Computed values

VYO$_4$ (space group I4$_1$/amd), at 1.5 gigapascals by HSE06 => calculated band gap 4.5 eV; vs measured: VYO4 (zircon, I41/amd) at ambient pressure: band gap = 3.8 eV (single crystal, optical absorption and reflectance)
V2SiO5 (space group I41/amd) by HSE06 => calculated band gap 2.3 eV
Zn$_4$PbSSe$_4$ (space group I$\bar{4}$m2) by WC => calculated band gap 1.1 eV
K2NaLiSSe (space group Pmm2) by HISS => calculated band gap 3.9 eV
Bi$_2$BaO$_4$ (space group C2/m), at 4.5 gigapascals by HSE06+D3(BJ) => calculated band gap 3.4 eV
AlIn$_4$N$_2$As$_3$ (space group R3m), with the lattice vectors of Ga$_4$AlN$_2$As$_3$ by HSE06 => calculated band gap 0.0 eV
8H-SiC (space group P6$_3$mc), biaxially strained by +1% in the (0001) plane, cell otherwise fixed by HSE06 => calculated band gap 2.7 eV; vs measured: unstrained SiC (8H, P63mc): band gap = 2.86 eV (indirect, exciton gap)
AlAu$_6$Mo (space group P4/mmm) by HISS (remark: not the ground state) => calculated band gap 0.0 eV